Computed values

Nb2Ni2GeSi (Pmc21) | r2SCAN | volume per atom 14 Å³/atom
cubic CaMg7 intermetallic (Fm-3m) | r2SCAN | volume per atom 25 Å³/atom
TiTaMoCo (F-43m) | r2SCAN | volume per atom 15 Å³/atom
monoclinic Y4RuRh intermetallic (C2/c) | r2SCAN | volume per atom 25 Å³/atom
CsRbAg2I4 (I222) | r2SCAN+rVV10 | volume per atom 42 Å³/atom
monoclinic SrAu3Ge2 (strontium gold germanide) (C2/m) | r2SCAN | volume per atom 21 Å³/atom
trigonal TlPmCdCl6 (thallium promethium cadmium chloride) (P-31c) | r2SCAN+rVV10 | volume per atom 31 Å³/atom
orthorhombic K3ErSi3O10H2 (Pnma) | r2SCAN | volume per atom 14 Å³/atom [experiment: volume 13.73 Å³/atom (293 K, diffraction)]
LiPH2Se2 (C2/m) | r2SCAN+rVV10 | volume per atom 18 Å³/atom
MgAs2Se4 (C2/m) | r2SCAN | volume per atom 24 Å³/atom
Cs2Na2USe4 (C2/m) | r2SCAN+rVV10 | volume per atom 32 Å³/atom
Li3Pt2Si (I41/amd) | r2SCAN | volume per atom 13 Å³/atom